Task: estimate the optB88-vdW result for VNiPt₂ (P4/mmm).
Answer: density of states within about 0.2 eV of the Fermi level 1.039 states/eV per atom, mean Fermi velocity 2.328 10⁵ m/s, spin polarisation near the Fermi level 82.92 % and largest spin moment on one atom 1.243 μB

Task: estimate the DFT (r2SCAN) result for Ca₃As₂P (P-62m) (-1.5% uniaxial strain parallel to [0001]).
Answer: lowest optical phonon at the zone centre (negative if imaginary) 93.88 cm⁻¹

Task: estimate the hybrid DFT (HSE06) result for Pt₅AgSi (P4/mmm).
Answer: density of states within about 0.2 eV of the Fermi level 0.606 states/eV per atom

Q: What does DFT (PBEsol) give for AgAuZnSiTe4 (I-4)?
A: The computed band gap is 0.0 eV.

Task: estimate the DFT (PBEsol) result for rock-salt tin selenide (Fm-3m).
Answer: lattice constant a 5.945 Å, density 6.248 g/cm³, mean distance to the nearest neighbour 2.973 Å, shortest distance from Se to its first shell of neighbours 2.973 Å and longest distance from Se to its first shell of neighbours 2.973 Å
As measured, SnSe (Fm-3m) has a = 6.02 Å (cF8). As measured, SnSe (Pnma) has a density of 6.18 g/cm³ (theoretical (fully dense) density).

Task: estimate the DFT (r2SCAN) result for YNiAuZn (R3m) (under biaxial strain of +1.5% in the (0001) plane).
Answer: lattice constant a 4.341 Å, lattice constant c 13.61 Å, density 9.194 g/cm³, mean distance to the nearest neighbour 2.624 Å, shortest distance from Ni to its first shell of neighbours 2.515 Å and longest distance from Ni to its first shell of neighbours 3.056 Å

Task: estimate the PBEsol+D3 result for GaB2N2P (I-4m2) (+2.4% biaxial strain in the (001) plane, other dimensions held).
Answer: computed band gap 0.8 eV

Task: estimate the DFT (r2SCAN) result for Al₆GaP₃As₄ (R3m).
Answer: formation energy -0.6 eV/atom

Task: estimate the rVV10 result for ordered MoSe₁.₅Te₀.₅ (P-6m2).
Answer: hole mass (harmonic mean over directions) 0.871 m_e, shear modulus (Hill average) 29.78 GPa, Young's modulus (Hill average) 73.85 GPa, elastic constant C11 149.0 GPa and elastic constant C12 38.13 GPa

Task: estimate the DFT (PBEsol) result for ordered Fe₃Sn₀.₅Ge₀.₅ (P4/mmm).
Answer: computed band gap 0.0 eV

Q: What does hybrid DFT (HSE06) give for TaPd₂Pt (P4/mmm)?
A: The computed band gap is 0.0 eV.

Task: estimate the DFT (r2SCAN) result for ordered Sr₀.₅Ca₀.₅Rh₂Sn₂ (Cmmm) (+3% uniaxial strain parallel to [001]).
Answer: volume 22 Å³/atom

Q: What does DFT (PBEsol) give for magnesium indium telluride (P-42m) (remark: doubtful)?
A: The static dielectric constant is 13.

Task: estimate the SCAN0 result for CaMg2Bi2 (P-3m1).
Answer: computed band gap 1.7 eV

Task: estimate the TPSSh result for Ca₂Hf₃O₈ (C2/m) (under +2.25% shear between [100] and [010]).
Answer: computed smallest direct gap 5.409 eV

Q: What does r²SCAN+SOC give for ScRuGa (P-62m)?
A: The density of states within about 0.2 eV of the Fermi level is 0.505 states/eV per atom.

Q: What does DFT (LDA) give for ordered Cs₀.₅Rb₀.₅CaAs (P4mm)?
A: The formation energy is -1.0 eV/atom.

Q: What does r²SCAN+D3(BJ)-ATM give for LiAg3TiSe2S2 (Cmm2)?
A: The static dielectric constant is 13.

Task: estimate the DFT (PBEsol) result for VPSe (Immm).
Answer: lowest optical phonon at the zone centre (negative if imaginary) 148.4 cm⁻¹

Task: estimate the SCAN+rVV10 result for barium zirconate (R-3).
Answer: computed smallest direct gap 4.926 eV
Experimentally, BaZrO3 (cubic perovskite, Pm-3m) has a smallest direct gap of 4.86 eV (UV-visible transmittance).

Task: estimate the DFT (PBEsol) result for SrIn₂ (I4₁/amd).
Answer: formation energy -0.4 eV/atom

Q: What does DFT (PBEsol) give for LaAgTe (P4/nmm) (+1.5% uniaxial strain parallel to [100]) (remark: without LO-TO splitting)?
A: The highest zone-center phonon is 147 cm-1.

Task: estimate the DFT (LDA) result for MgTaPt₆ (Cmmm).
Answer: formation energy -0.6 eV/atom

Q: What does PET-OMAD-S (machine-learned potential) give for In₂BiSbSe₄ (P2/m)?
A: The lowest optical phonon at the zone centre (negative if imaginary) is 41.01 cm⁻¹.